Calculated properties

## H3 I1 O1 (R3m)
HSE06+D3 results
calculated E_g: 4.97 eV

## Cu2 Sn1 Te3 (Imm2), under biaxial strain of +3% in the (010) plane, other dimensions fixed
AM05 results
calculated E_g: 0.00 eV

## Mo1 P2 (Cmc2₁), +6.75% shear, axes [001] and [010]
DFT-r2SCAN results
calculated E_g: 0.00 eV
observed: unstrained Mo1 P2 (orthorhombic Cmc21): band gap = 0 eV (metallic, no gap)

## Cl4 Fr2 I2 Mn1 (I4/mmm)
HSEsol results
remark: doubtful: the cells may differ in a second way, such as a distortion that only some of them made, so their differences needn't come from the stated change
calculated E_g: 0.28 eV

## Cd1 Ir2 Sn2 (P3̄m1), under biaxial strain of +3% in the (0001) plane, other dimensions fixed
PBEsol+SOC results
calculated E_g: 0.00 eV

## Ag1 Ba1 Ga2 Zn1 (I4̄m2)
DFT-HSE06 results
calculated E_g: 0.00 eV

## Cu1 Hf2 Mo1 (Fm3̄m)
DFT (LDA) results
calculated E_g: 0.00 eV

## wurtzite AlP
DFT-HSE06 results
calculated E_g: 2.71 eV
observed: AlP (F-43m): band gap = 2.45 eV (300 K, indirect absorption edge)